DFT results

SrBiSe$_{2}$F, two-dimensional structure, on the lattice of SrBiS2F
functional: LDA
calculated bandgap energy: 0.82 eV

murdochite-type Ni6MnO8 (Fm-3m)
functional: GGA-PBE
remark: not the ground state
cell length a: 8.394 Å
theoretical density: 6.009 g/cm^3
average nearest-neighbour interatomic distance: 2.012 Å
expt.: a = 8.306 Å (cubic, powder X-ray diffraction)

rock-salt CsCl
functional: GGA-PBEsol
volume: 41.1 Å^3/atom
expt.: volume 43.24 Å³/atom (diffraction)

GeSi$_{3}$ (Imm2)
functional: Tersoff (force field)
volume: 20.6 Å^3/atom

Pb$_{2}$Ir$_{2}$O$_{5}$ (P4/mmm)
functional: MACE-MPA-0 (machine-learned potential)
volume: 14.0 Å^3/atom

HCl (I4mm), at 3 GPa
functional: LDA
calculated bandgap energy: 3.71 eV

W$_{2}$NbCrN$_{4}$ (P3m1), +1% biaxial strain in the (0001) plane
functional: GGA-PBEsol
calculated bandgap energy: 0.00 eV

RuBC (P6$_{3}$mc)
functional: GGA-PBE
theoretical density: 7.920 g/cm^3
average nearest-neighbour interatomic distance: 1.798 Å
cell length a: 2.755 Å
average Ru-site bond length (14 nearest neighbors): 2.516 Å